Task: estimate the r2SCAN result for the (110) surface of TiPtAu (space group I4mm) (9.4 Å film).
Answer: computed band gap 0.0 eV

Task: estimate the vdW-DF3-opt2 result for In₂AuNi₂(1 0 0) surface (space group P4/mbm, no. 127) (6.9 Å thin film).
Answer: computed band gap 0.0 eV

Task: estimate the PBEsol result for the (10-10) surface of MgZrSe2 (space group P63/mmc) (9.6 Å film).
Answer: computed band gap 0.0 eV

Q: What does HSE06 give for Al₃CuNiPdZr₂Hf (space group Pm, no. 6)?
A: The computed band gap is 0.0 eV.

Q: What does PBEsol give for Co₂NbB₂(0 1 0) surface (space group Cmc2₁, no. 36) (14.2 Å thin film)?
A: The computed band gap is 0.0 eV.

Task: estimate the HSE06 result for a film with its surfaces parallel to the (110) planes of Ti₃Te₄ (about 7 Å thick, with sulfur in place of the outermost tellurium) (remark: doubtful).
Answer: computed band gap 0.6 eV

Task: estimate the r2SCAN result for a (100) film of TaCo2Ni (about 9 Å thick, with Ru for the outermost Co).
Answer: computed band gap 0.0 eV

Q: What does HSE06 give for Fe₂Sb₃(10-11) surface (space group R-3c, no. 167) (5.2 Å thin film)?
A: The computed band gap is 0.0 eV.

Task: estimate the HISS+SOC result for a film with its surfaces parallel to the (100) planes of GaZn₂AgS₄ (thickness ≈ 11 Å, indexed as {110} in the underlying tetragonal cell, Te substituted for the outermost S).
Answer: computed band gap 2.2 eV

When bulk MoZnO4 (P2/c) is measured, the band gap is 3.17 eV (powder, diffuse reflectance).
Q: What does HSE06 give for MoZnO₄(0 1 0) surface (space group P2₁/c, no. 14) (10.2 Å thin film)?
A: The computed band gap is 5.3 eV.

Q: What does HISS give for HgK₂GeSe₄(1 0 0) surface (space group I-42m, no. 121) (4.0 Å thin film)?
A: The computed band gap is 3.1 eV.

Q: What does N12-SX give for Zn₃CdS₃Se (space group Cm, no. 8)?
A: The computed band gap is 2.8 eV.